DFT results

Compound & Symmetry & Case & Functional & Mean atomic volume [Å³ per atom] & experiment \\
\hline
AlAuGa & F$\bar{4}$3m, no. 216 & m/n superlattice, m = 1, n = 1 & GGA-PBEsol & 18 & - \\
CNbOV & P3m1, no. 156 & - & PET-MAD-S 1.6 (machine-learned potential) & 10 & - \\
TaGeC2 & R3m & - & GGA-PBEsol & 13 & - \\
SiSr & Cmcm, no. 63 & - & GGA-PBEsol & 27 & volume 27.64 Å³/atom (diffraction) \\